Computed values

We ran MACE-MPA-0 (machine-learned potential) on CuAlHfTiO6 (space group R3) and found that its volume is 11 Å3/atom.
When Zr2Ti3N5 (space group C2/m) is calculated with GGA-PBEsol, the volume is 10 Å3/atom.
When In3PAsSb (space group Imm2) is calculated with SevenNet-0 (machine-learned potential), the volume is 31 Å3/atom.
We ran GGA-PBE on wolframite-type ScTaO4 (space group P2/c) and found that its volume is 12 Å3/atom.
When Sb4Se5S (space group Cm) is calculated with PBEsol+D3, the volume is 26 Å3/atom.
When rhombohedral In2O3 is calculated with GGA-PBEsol, the volume is 13 Å3/atom. In the lab, In2O3 (R-3c) shows a volume of 12.61 Å³/atom (diffraction).
We ran GGA-PBE on HfGeO4 (space group I41/a) and found that its volume is 11 Å3/atom. When it is measured, the volume is 10.34 Å³/atom (diffraction).
When InAl (space group Pm) is calculated with PET-OMat-S (machine-learned potential) (remark: doubtful: it relaxed to a cell whose proportions differ from the given one's by over 8%), the volume is 23 Å3/atom.
We ran DFT-LDA on SiGe7 (space group P-43m) and found that its volume is 22 Å3/atom.
We ran PBE+D3(BJ) on In2SeS (space group R3m) and found that its volume is 27 Å3/atom.
We ran GGA-PBE on Mo2Cr (space group I4/mmm) and found that its volume is 14 Å3/atom.
When MgIn2Sb (space group Cm) is calculated with WC, the volume is 26 Å3/atom.
When Ga2NAs (space group P-4m2) is calculated with GGA-PBEsol, the volume is 16 Å3/atom.
We ran revTPSS on AlP (space group R-3m) and found that its volume is 21 Å3/atom.
When Sb8Se5S7 (space group Pm) is calculated with PBE+D3(BJ), the volume is 25 Å3/atom.
When GeSi2N4 (space group Cc) is calculated with GGA-PBE, the volume is 10 Å3/atom.